Calculated properties

Mo2P3 (P-6m2) by DFT (PBEsol) (remark: doubtful) → unscreened plasma frequency along c 1.711 eV, (ρλ)_c 59.14 10⁻¹⁶ Ω m²
Li$_2$CsF$_3$ (I4/mmm, tetragonal) by SevenNet-l3i5 (machine-learned potential) → volume per atom 14.2 Å3/atom
SnPbAuI7 (P1) by MACE-MPA-0+D3(BJ) (machine-learned potential) → bulk modulus B$_0$ 15 GPa
GaPt$_2$Y$_3$ (P4/mmm, tetragonal) by hybrid DFT (HSE06) → N(E) within ~0.2 eV of E$_F$ 0.445 states/eV per atom, arithmetic mean of the Voigt and Reuss shear moduli 40.23 GPa, Young's modulus (Voigt–Reuss–Hill average) 105.6 GPa, elastic stiffness coefficient c$_{11}$ 141.2 GPa, elastic stiffness coefficient c$_{12}$ 81.56 GPa, elastic stiffness coefficient c$_{13}$ 60.62 GPa
Sn$_3$Se$_4$Te$_2$ (P3m1, trigonal), under 3 GPa by r2SCAN+D3(BJ) → volumetric strain -7.974 %
alpha-cristobalite SiO$_2$, +2% axial strain in the [001] direction by DFT (PBEsol) (remark: without LO-TO splitting) → top zone-centre optical mode 1187 cm⁻¹ [measured: unstrained SiO2 (P41212): highest zone-centre phonon = 1196 cm⁻¹ (powder, infrared spectroscopy)]
SnZnCo$_2$ (Fm$\bar{3}$m, cubic), (110) plane strained biaxially by +1.6% by optB88-vdW → N(E) within ~0.2 eV of E$_F$ 0.676 states/eV per atom, average v$_F$ 3.053 10⁵ m/s, electron spin polarization in an energy window around E$_F$ 33.96 %, largest on-site spin moment 0.245 Bohr magnetons
Hf$_2$Si$_3$C$_5$ (Imm2, orthorhombic) by DFT (PBEsol) → bulk modulus B$_0$ 204 GPa
2H-WS$_2$, +2% axial strain in the [1$\bar{1}$00] direction by GFN1-xTB (tight binding) (remark: doubtful: it relaxed to a cell whose proportions differ from the given one's by over 8%) → E$_{strain}$ 3.955 meV atom⁻¹, σ (uniaxial, tension positive) 3.643 GPa
CoRhMnSi (F$\bar{4}$3m, cubic) by HISS → frequency of the lowest Γ-point optical mode (negative values denote imaginary frequencies) 223.5 cm⁻¹
SrPt2GaAl (I-4m2) by DFT (r2SCAN) → electrical resistivity at 300 K 12.7 μΩ·cm
TiAlC2 (P4/mmm) by DFT-LDA → frequency of the lowest Γ-point optical mode (negative values denote imaginary frequencies) 203.5 cm⁻¹